Calculated properties

ordered In<sub>0.25</sub>Ga<sub>0.5</sub>Al<sub>0.25</sub>P [#38] was studied in DFT (r2SCAN), where its V/N equals 22 Å3/atom.
Within DFT-PBE, α-iron is found to have a V/N of 11 Å3/atom. In the lab, it shows a volume of 11.78 Å³/atom (diffraction).
Within DFT (LDA), boron phosphide (BP) [#194] is found to have a V/N of 15 Å3/atom. Measurements on BP (F-43m) find a volume of 11.77 Å³/atom (diffraction).
Within DFT-PBE, C<sub>4</sub>CaCd<sub>3</sub>O<sub>12</sub> [#2] is found to have a V/N of 13 Å3/atom.
Within PET-MAD-S 1.6+D3(BJ) (machine-learned potential), Cd3HgSe4 [Pm] is found to have a V/N of 29 Å3/atom.
Within DFT-PBEsol, orthorhombic NiGe [Pnma] is found to have a V/N of 13 Å3/atom. In the lab, NiGe (Pnma) shows a volume of 13.40 Å³/atom (diffraction).
Within DFT-PBEsol, HfO<sub>8</sub>W<sub>3</sub> [#47] is found to have a V/N of 11 Å3/atom.
Within PET-OMat-S (machine-learned potential), In2GaBAlSb5 [C2] is found to have a V/N of 30 Å3/atom.